First-principles data

At the RPBE level, GaAgSSe (Pc, monoclinic) (ordered, space group P1, 50% unlike pairs) shows an enthalpy of formation of -0.47 eV per atom. According to GGA-PBE, RuIr2VO8 (Cmm2) has an enthalpy of formation of -1.23 eV per atom. At the GGA-PBE level, SnSrSe<sub>2</sub> (R-3m, rhombohedral) shows an enthalpy of formation of -1.21 eV per atom. According to GGA-PBE, MoSi<sub>4</sub>C<sub>5</sub> (P3m1, trigonal) (remark: doubtful: it includes the strain energy of another functional's geometry) has an enthalpy of formation of -0.03 eV per atom. According to GGA-PBEsol, Sn<sub>3</sub>Si<sub>4</sub>Ge<sub>7</sub> (Cm, monoclinic) has an enthalpy of formation of 0.06 eV per atom. According to GGA-PBE, AlGa<sub>3</sub>O<sub>6</sub> (Cm, monoclinic) has an enthalpy of formation of -2.12 eV per atom. According to GGA-PBEsol, VTiSi<sub>4</sub> (P2<sub>1</sub>/m, monoclinic) has an enthalpy of formation of -0.52 eV per atom. According to PET-OMAD-S (machine-learned potential), TiTa<sub>2</sub>ZrSi<sub>4</sub> (Pmm2, orthorhombic) (remark: doubtful: it relaxed to a cell whose proportions differ from the given one's by over 8%) has an enthalpy of formation of -0.46 eV per atom. According to WC, SiO<sub>2</sub> (silicon dioxide) (Cc, monoclinic) (remark: doubtful: it includes the strain energy of another functional's geometry) has an enthalpy of formation of -2.77 eV per atom. Experimentally, it has a formation enthalpy of -907.4 kJ/mol (298.15 K, assessed thermochemical data). According to SCAN, Fe<sub>4</sub>BaKAs<sub>4</sub> (C2/m, monoclinic) (remark: doubtful: it includes the strain energy of another functional's geometry) has an enthalpy of formation of -0.38 eV per atom. According to GGA-PBE, GeHf<sub>5</sub>N<sub>8</sub> (Pm, monoclinic) has an enthalpy of formation of -1.25 eV per atom. At the GGA-PBEsol level, Pb<sub>2</sub>HgTeO<sub>6</sub> (Fm-3m, cubic) shows an enthalpy of formation of -0.91 eV per atom. According to LDA, AlInAsSb (R3m, rhombohedral) has an enthalpy of formation of -0.23 eV per atom. At the PBE+D3(BJ) level, HfGeS<sub>3</sub>Se (P3m1, trigonal) shows an enthalpy of formation of -0.92 eV per atom. According to GGA-PBE, Ag<sub>3</sub>Ca<sub>3</sub>P<sub>2</sub>As (P-6, hexagonal) has an enthalpy of formation of -0.78 eV per atom. At the LAK level, HfSSe (P3m1, trigonal) (remark: doubtful: it includes the strain energy of another functional's geometry) shows an enthalpy of formation of -1.64 eV per atom. According to PET-OMat-S (machine-learned potential), NbHfCN (P4/mmm, tetragonal) has an enthalpy of formation of -1.06 eV per atom. At the MACE-MPA-0 (machine-learned potential) level, Re<sub>2</sub>Se<sub>3</sub>Te (P3m1, trigonal) (remark: doubtful: it includes the strain energy of another functional's geometry) shows an enthalpy of formation of 0.01 eV per atom. At the GGA-PBEsol level, Zr<sub>2</sub>CoNaH<sub>11</sub> (C2/m, monoclinic) (remark: doubtful: it includes the strain energy of another functional's geometry) shows an enthalpy of formation of -0.16 eV per atom. According to PBE+U, AlZn<sub>2</sub>Gd (R-3m, rhombohedral) has an enthalpy of formation of -0.32 eV per atom. According to r2SCAN+D4, ZnCd<sub>2</sub>CaO<sub>4</sub> (Amm2, orthorhombic) (remark: doubtful: it includes the strain energy of another functional's geometry) has an enthalpy of formation of -1.74 eV per atom. According to PET-OMat-S (machine-learned potential), PdNi<sub>3</sub> (P-6m2, hexagonal) has an enthalpy of formation of 0.09 eV per atom. According to PET-MAD-S 1.6 (machine-learned potential), Al<sub>3</sub>GaP<sub>4</sub> (Cm, monoclinic) has an enthalpy of formation of -0.68 eV per atom. At the MACE-MPA-0 (machine-learned potential) level, PdPtSi<sub>2</sub> (Cc, monoclinic) shows an enthalpy of formation of -0.63 eV per atom.